Calculated properties

Measurements on N1 Na1 O2 (Imm2) find a = 3.502, b = 5.379, c = 5.521 Å (30 K, diffraction, on the paper's own axes). r2SCAN+D4 gives N1 Na1 O2 [Imm2, #44] a lattice parameter a of 3.463 angstrom, a unit-cell parameter b of 5.378 angstrom and a c-axis length of 5.491 angstrom.
HSE06+D3 gives O2 Ru1 [Pa-3, #205] a spin magnetic moment of Ru of 1.05 μB.
Experiment gives ErVO4 (I41/amd) a = 7.06, c = 6.24 Å (ZrSiO4 type). HSEsol predicts that ErVO4 [I41/amd] has a lattice parameter a of 7.004 angstrom and a c-axis length of 6.169 angstrom.
Experiment gives SbI3 (R-3) a band gap of 2.3 eV. QSGW with the vertex predicts that rhombohedral SbI3 [R-3] (on the r2SCAN+rVV10 structure) has a theoretical min. direct gap of 3.07 eV.
LC-ωPBE gives SrZrO3 [Pnma] (on the r2SCAN structure) a theoretical min. direct gap of 10.91 eV.
When FeWO4 (P2/c) is measured, the volume is 11.13 Å³/atom (diffraction). revPBE gives ferberite (FeWO4) [P2/c, #13] an average volume per atom of 11.5 Å³ per atom.
r2SCAN+rVV10 predicts that chalcostibite CuSbS2 has a cohesive energy E_coh of 3.60 eV/atom.
In experiments on Cu3N (Pm-3m), a = 3.82 Å (anti-ReO3). DFT (PBEsol) predicts that Cu3N [Pm-3m] has a lattice parameter a of 3.765 angstrom.
Experimentally, Au1 I3 Rb1 (C2/m) has a band gap of 1.11 eV (distorted double perovskite, monoclinic, powder absorption spectroscopy). B3LYP predicts that Au1 I3 Rb1 [C2/m, #12] (remark: it relaxed far from the starting structure) has a theoretical E_gap of 1.85 eV.
As measured, As2O3 (P21/c) has a = 4.546, b = 13.001 Å (X-ray diffraction, on the paper's own axes). revPBE+D3 predicts that claudetite I (As2O3) has a lattice parameter a of 4.527 angstrom, a unit-cell parameter b of 12.749 angstrom, a c-axis length of 6.734 angstrom and a ∠(a, c) of 127.60 deg.
r2SCAN meta-GGA gives Co1 P1 S3 [C2/m, #12] (remark: in its own antiferromagnetic order) a magnetization M of 0.00 μ_B/atom.
PBE0 gives RbH2PO4 [I-42d] a theoretical E_gap of 7.96 eV.